First-principles data

According to DFT (r2SCAN), ordered Zr0.5Ti0.5VS4 (C2/m, no. 12) has a N(E) within ~0.4 eV of EF of 0.398 states/eV per atom, a spin polarization around the Fermi energy of 81.31 % and a largest local spin magnetic moment μ_spin of 1.211 μB.
At the MACE-MPA-0 (machine-learned potential) level, ordered Mg0.75Cd0.25Ge2 (R-3m, no. 166) shows an average volume per atom of 21.6 Å3/atom.
According to DFT (PBEsol), Zr3BC3 (P4/mmm, no. 123) has an elastic constant C33 of 510.6 GPa, an elastic constant C44 of 99.11 GPa, a Poisson's ratio νH in the Hill approximation of 0.231, a polycrystalline longitudinal sound velocity of 7.949 km s⁻¹, a S-wave velocity of the polycrystalline material of 4.704 km s⁻¹ and a Debye temperature ΘD from the average sound velocity of 676.1 K.
According to r2SCAN+D3(BJ), InSBr (Pmn21) has a formation enthalpy of -0.96 eV/atom.
At the DFT (r2SCAN) level, polar orthorhombic zirconium dioxide (applied [001]–[010] shear of +1.2%) shows a ΔE vs. the undeformed cell of 0.442 meV per atom and a shear component of the stress tensor of 1.036 GPa.
According to DFT (r2SCAN), Nb6RhPt (Pm-3, no. 200) has a N(E) within ~0.4 eV of EF of 0.955 states/eV per atom, a G_Hill of 91.16 GPa, a VRH Young's modulus of 239.7 GPa, a maximum phonon frequency at Γ (simulation cell) of 271.5 1/cm, an energy relative to the composition-weighted average of Nb3Pt and Nb3Rh in their Pm-3n forms of -3.809 meV per atom and a Poisson's ratio νH in the Hill approximation of 0.315.
At the MACE-MPA-0+D3(BJ) (machine-learned potential) level, Te3SeO8 (Ama2, no. 40) shows a formation enthalpy of -1.13 eV/atom.
According to DFT (PBEsol), Ga2AlBSb4 (P-42m, no. 111) has a B0 of 61 GPa.
According to HSE12s, In2Sc3P3N2 (C2/m, no. 12) has a N(E) within ~0.4 eV of EF of 0.115 states/eV per atom.
According to BLYP, TiTa3Nb2N6 (R32) has an average volume per atom of 11.0 Å3/atom.
According to hybrid DFT (HSE06), ordered CdSe0.25Te0.75 (Pmm2, no. 25) has a calculated minimum direct energy gap of 1.349 eV.
At the PET-OMAD-S (machine-learned potential) level, MgRhCu2 (I-4m2, no. 119) shows a G_Hill of 48.09 GPa, a VRH Young's modulus of 129.0 GPa, an elastic constant C11 of 172.7 GPa, an elastic constant C12 of 112.3 GPa, an elastic constant C13 of 123.7 GPa and an elastic constant C33 of 157.6 GPa.
According to HSE06+BSE, BaTiTa2O8 (P-3m1) has a binding energy Eb of the lowest-energy direct exciton of 1.022 eV and a refractive index at 589 nm including excitonic effects of 2.049.
At the SCAN0 level, Li2AcGaSe3S (Cm, no. 8) shows a calculated minimum direct energy gap of 3.901 eV.
According to HSE06+D3(BJ), Ge4AsP3Se4 (P1) has a calculated electronic band gap of 1.02 eV.
At the DFT (PBEsol) level, silica (I4/m, no. 87) (remark: without LO-TO splitting) shows a highest optical phonon frequency at Γ of 957 1/cm. When SiO2 (rutile (stishovite), P42/mnm) is measured, the highest zone-centre phonon is 967 cm⁻¹ (Raman scattering).